DFT results

D019 SnTi3 (P63/mmc, no. 194) / DFT (r2SCAN) / lattice constant a 5.889 Å / lattice constant c 4.750 Å; vs expt.: a = 5.916, c = 4.764 Å (hexagonal D0_19, literature value)
GeSi13 (Cm, no. 8), P_Si center (site 8 of 13), dopant: P, 7.69% / DFT (r2SCAN) / lattice constant a 16.66 Å / lattice constant b 3.856 Å / lattice constant c 9.370 Å / mean distance from the doped site to its 4 nearest neighbours 2.319 Å / change in volume per atom -1.797 %
platinum telluride (Pt2Te3) (R-3c, no. 167), Pb_Pt center, 1 out of 12 / DFT (r2SCAN) / lattice constant a 6.983 Å / lattice constant c 18.45 Å / mean distance from the doped site to its 6 nearest neighbours 3.096 Å / change in volume per atom 3.542 %
intermetallic SrAu2ZnSn (I-4m2, no. 119) / DFT (r2SCAN) / lattice constant a 4.471 Å / lattice constant c 11.63 Å / density 9.507 g/cm³ / mean distance to the nearest neighbour 2.858 Å / shortest distance between two atoms 2.711 Å
intermetallic NbV2 (Fd-3m, no. 227), Mo_Nb center, 1 out of 8 / DFT (r2SCAN) / lattice constant a 7.108 Å / mean distance from the doped site to its 16 nearest neighbours 2.965 Å / change in volume per atom -0.768 %
B4O7Pb (Pmn21, no. 31), S_O center (site 1 of 4), 1 out of 28 / hybrid DFT (HSE06) / lattice constant a 11.22 Å / lattice constant b 4.476 Å / lattice constant c 4.256 Å / mean distance from the doped site to its 2 nearest neighbours 1.900 Å / change in volume per atom 4.033 %
GeS2SiY4 (I-4m2, no. 119), P_Ge center, 1 out of 4 / DFT (r2SCAN) / lattice constant a 5.699 Å / lattice constant c 11.44 Å / mean distance from the doped site to its 6 nearest neighbours 2.835 Å / change in volume per atom -0.736 %
titanium iridium germanide (TiIrGe) (P-62c, no. 190) / DFT (r2SCAN) / lattice constant a 6.859 Å / lattice constant c 6.827 Å